First-principles data

| Crystal | Space group | Case | Functional | Remark | Theoretical VBM–CBM gap [eV] | expt. |
|---|---|---|---|---|---|---|
| ordered Ga<sub>0.2</sub>Al<sub>0.8</sub>N | Immm, orthorhombic | at 9 GPa | DFT (PBEsol) | - | 3.29 | - |
| ordered Zr<sub>0.5</sub>Ti<sub>0.5</sub>Se<sub>2</sub> | P2/m, monoclinic | -2% uniaxial strain along [010] | HSE06+D3(BJ) | - | 0.00 | - |
| Ti7VC4 | R3m | - | TM | - | 0.00 | - |
| BaSr2Tl3S3Cl3 | Cm | +2% biaxial strain in the (001) plane | HSE06 hybrid DFT | - | 3.31 | - |
| VMnAl | I4mm, tetragonal | - | HISS | - | 0.00 | - |
| ordered Si<sub>0.25</sub>Ge<sub>0.75</sub>O<sub>2</sub> | P2/m, monoclinic | - | HLE17 | - | 2.63 | - |
| SrLuAgSe3 | Cmcm | - | DFT (PBEsol) | - | 1.26 | - |
| MoPt2-type VPt2 | Immm | +2% biaxial strain in the (001) plane, other dimensions held | r2SCAN meta-GGA | - | 0.00 | - |
| MgTiN<sub>2</sub> | R-3m, rhombohedral | - | HSE06 hybrid DFT | - | 1.28 | - |
| CuGeAsTe | R3m, rhombohedral | - | HSE12+SOC | - | 0.00 | - |
| Co<sub>3</sub>Al<sub>2</sub>B<sub>2</sub> | Cmmm, orthorhombic | - | HSE06 hybrid DFT | - | 0.00 | - |
| PdAuAg | I4mm, tetragonal | - | HSE06 hybrid DFT | - | 0.00 | - |
| PdAg<sub>2</sub>Br<sub>6</sub> | P-31m, trigonal | - | r²SCAN+rVV10 | doubtful: the gap is so narrow that the bands may be crossed or inverted | 0.09 | - |
| BaRh2Sn2 | I4/mmm | - | HSE06 hybrid DFT | - | 0.00 | - |
| AgCdGaSe<sub>3</sub> | Cm, monoclinic | on the lattice of AgCdInSe3 | HSE06 hybrid DFT | - | 0.72 | - |
| BaS<sub>3</sub> | P-42<sub>1</sub>m, tetragonal | - | DFT (PBEsol) | - | 1.34 | BaS3 (P-421m): band gap = 2.6 eV (film, 295 K, optical transmission) |
| Cu2ZnPbSe4 | I-4 | at 6 GPa | DFT (PBEsol) | - | 0.00 | - |
| Y<sub>6</sub>Al<sub>2</sub>N | Fm-3m, cubic | - | HSEsol | - | 0.00 | - |
| BaSr<sub>3</sub>Cd<sub>2</sub>Sb<sub>4</sub> | Cm, monoclinic | - | HSE06 hybrid DFT | - | 1.14 | - |
| CrMn2Ni | Fm-3m | +2.4% biaxial strain in the (001) plane | optPBE-vdW | doubtful | 0.00 | - |
| CaScSb | I4/mmm, tetragonal | - | HSE12s | - | 0.00 | - |
| CoNi<sub>2</sub>Ga<sub>3</sub> | P4/mmm, tetragonal | at 2 GPa | r2SCAN meta-GGA | - | 0.00 | - |
| ScHf<sub>2</sub>NbO<sub>8</sub> | I-4, tetragonal | - | TPSSh | - | 4.35 | - |
| PdPt<sub>5</sub>Fe<sub>2</sub> | I4/mmm, tetragonal | - | HSEsol | not the ground state | 0.00 | - |
| CsPbSb | P6<sub>3</sub>mc, hexagonal | - | r²SCANh | - | 0.81 | - |
| CaMg2Pt3 | P4/mmm | - | rMS-RPBEl | - | 0.00 | - |
| KC | Immm | - | PBE0 | - | 5.28 | - |
| Mg<sub>2</sub>V<sub>2</sub>O<sub>7</sub> | C2/m, monoclinic | - | HSE06 hybrid DFT | - | 3.92 | - |
| W<sub>4</sub>SeS<sub>3</sub>Te<sub>4</sub> | Pm, monoclinic | - | rVV10 | - | 0.32 | - |
| Ba<sub>2</sub>AuO<sub>2</sub>Cl | R-3m, rhombohedral | +1% biaxial strain in the (11-20) plane | r2SCAN meta-GGA | - | 2.62 | - |
| MgCaScIn | F-43m, cubic | - | HSE06 hybrid DFT | - | 0.00 | - |
| Ge<sub>5</sub>C<sub>3</sub> | R3m, rhombohedral | on the lattice of Si5C3 | HSE06 hybrid DFT | - | 0.00 | - |